[r²SCAN] α-YbAlB4: incompressibility = 176 GPa
[r2SCAN+rVV10] calcium magnesium silicide [No. 62], (112) surface plane: specific surface energy = 1.06 J/m2
[r²SCAN] TmWC2 [No. 62], (103) surface plane: workfunction = 3.60 eV
[PET-MAD, on structures that it relaxed and DFT didn't] Mg2B [No. 164], (0001) surface plane (remark: on the second side of (0001), with the saddle 0.35 eV below the gas): Ea(H2O(g) dissociative adsorption, MLIP//MLIP) = 0.00 eV
[HSE06] ZnGa2GeN4 [No. 121]: theoretical VBM–CBM gap = 3.04 eV; vs expt.: ZnGa2GeN4 (alloy, P63mc): band gap 3.02 eV
[HSE06, with r2SCAN's spin-orbit correction] Y3SbO7 [No. 63], wavelength: 193, thickness: 1000, diameter: 30, bias: 2, gap: HSE06, bands: semilocal: theoretical bandgap of the photodiode absorber = 4.86 eV
[HSE06] AgZn2InPo4 [I-42m]: formation energy from the elements = -0.32 eV per atom
[r2SCAN+rVV10] CaZn2N2 [P-3m1]: elastic shear modulus = 93 GPa, Young's modulus of elasticity = 227 GPa
[r²SCAN] Zr2Cu [No. 139]: elastic shear modulus = 48 GPa, Young's modulus of elasticity = 126 GPa
[r2SCAN+rVV10] ZrTi2Ge [P42/n]: V/N = 18.4 A^3/atom
[RPBE] TiPdGe [No. 62], (210) surface plane: H adsorption energy (RPBE) = -0.37 eV
[B3LYP] Mg26SnSe27 [No. 225]: net magnetization = 0.00 μ_B/atom
[r²SCAN] Li2ZrTeO6 [No. 146], neutral vacant oxygen site, oxygen-rich environment: ΔEf = 3.12 eV
[HSE06] Fe5(PO4)4 [P-1]: maximum local magnetic moment = 3.92 μB, μ_0M_s = 0.00 T, energy of the lowest non-ferromagnetic order relative to the ferromagnetic state = -8 meV per magnetic atom
[r²SCAN] B2 LuZn, (211) surface plane: workfunction = 3.45 eV
[r²SCAN] m-lithium zirconate, (110) surface plane: specific surface energy = 0.98 J/m2
[r²SCAN] post-spinel CdRh2O4: incompressibility = 212 GPa
[the study of doping limits (r2SCAN+rVV10, against HSE06's band edges)] Bi2Te2S [No. 166]: n-type doping limit (E_CBM − EF) = -0.28 eV, p-type doping limit relative to the valence band maximum = -0.10 eV
[a search for hops corrected in HSE06 (with a learned potential, which alone relaxed some or all structures)] eulytite (bismuth orthosilicate) (remark: here with no correction for the supercell's size): Em(V_O) along the lowest-barrier path (HSE06) = 0.93 eV
[r2SCAN+rVV10] Tl2HgSiSe4 [No. 121]: ρ_calc = 7.37 g/cc, energy above the lowest-energy combination of other phases = 0 meV atom⁻¹, cohesive energy of the solid = 3.10 eV per atom; vs expt.: density 7.39 g/cm³ (tetragonal, X-ray density)
[r2SCAN, against HSE06's band edges] zinc-blende magnesium sulfide, thallium substitutional on magnesium: depth of the donor charge transition level from the CBM = 1.94 eV, acceptor ionization energy = 3.15 eV, min(ET − EV, EC − ET) for the deepest defect level = 1.94 eV, peak emission energy Eem of the defect = 1.84 eV, classical capture barrier = 1.13 eV
[r²SCAN] Pt3Cu [No. 65], interstitial cobalt: binding energy of an extra cobalt atom to the host lattice = -2.73 eV, relaxation volume of one Co interstitial = 14.0 Å3, net cell magnetic moment change ΔM for one added Co atom = 3.33 μB
[r²SCAN] Y2CoNi5 [R3m]: elastic shear modulus = 51 GPa, Young's modulus of elasticity = 136 GPa
[RPBE] Y4Cu2AuSb8 [No. 115], (001) surface plane: H adsorption energy (RPBE) = 0.33 eV, RPBE Ead(OH) = -0.84 eV, relative adsorption energy Ead(H) − Ead(OH) at the RPBE level = 1.17 eV
[r²SCAN] BaHf7AsO16 [No. 1]: V/N = 12.9 A^3/atom
[DD-RSH-CAM with spin-orbit coupling] chalcopyrite silver gallium selenide: theoretical VBM–CBM gap = 1.81 eV; vs expt.: band gap 1.8 eV (chalcopyrite, 298 K, direct)
[r²SCAN] Ba7SrAl16O32 [No. 1]: V/N = 14.7 A^3/atom
[r2SCAN+rVV10] Ca3SbBO3 [No. 194]: formation energy from the elements = -2.63 eV per atom
[RPBE] Ca4RuO6 [No. 167], (11-20) surface plane: O adsorption energy (RPBE) = 1.64 eV, Cl adsorption energy (RPBE) = -1.35 eV, RPBE adsorption energy of O relative to that of Cl = 2.98 eV
[RPBE] Ni3B [Pnma]: H adsorption energy (RPBE) = -0.49 eV
[HSE06] AgZnGaTe3 [No. 20]: theoretical minimum vertical gap between the valence and conduction bands = 1.46 eV
[HSE06+D3] lanthanum oxytelluride [No. 139]: net magnetization = 0.00 μ_B/atom